Computed values

According to DFT (r2SCAN), Ni-site Au in IrNiO6Ra2 (Fm-3m, #225) (1 in 4) (remark: doubtful: the moment doesn't fit the electron count, so bands are partly filled on this k-mesh) has a net spin moment of the cell of 18.37 μB and a largest spin moment on one atom of 1.747 μB.

According to MACE-MPA-0 (machine-learned potential), Ni3Pt (P63/mmc) has an elastic constant C44 of 61.29 GPa, a Poisson's ratio (Hill average) of 0.338, a longitudinal speed of sound in a polycrystal of 4.928 km/s, a transverse speed of sound in a polycrystal of 2.440 km/s and an elastic Debye temperature of 354.1 K.

At the DFT-PBEsol level, Si-site Re in orthorhombic BeN2Si (1 in 8) (remark: doubtful: two programs disagree under PBEsol) shows a substitution energy of 6.73 eV.

At the DFT (r2SCAN) level, CoCsF3 (P63/mmc, #194) shows a volume of 18.0 Å³/atom. Experimentally, CoCsF3 (R-3m) has a volume of 16.69 Å³/atom (diffraction).

According to DFT-PBEsol, Co4CuNi2Pt3 (Cm, #8) has a formation energy of -0.01 eV/atom.

According to M06-SX, a neutral Pd-site vacancy in Li2O6PdTe (R3, #146) (40-atom cell) has a calculated widest gap near the Fermi level of 3.133 eV and a calculated gap between filled and empty levels of 0.368 eV.

At the DFT (r2SCAN) level, LaOSn(1 0 0) (P4/nmm, #129) (10.1 Å film) (remark: doubtful) shows a work function of 2.79 eV.

At the DFT-PBEsol level, a neutral Nb-site vacancy (site 2 of 3) in Nb5W2 (I4/mmm, #139) (35-atom cell) shows a density of states within about 0.4 eV of the Fermi level of 1.002 states/eV per atom.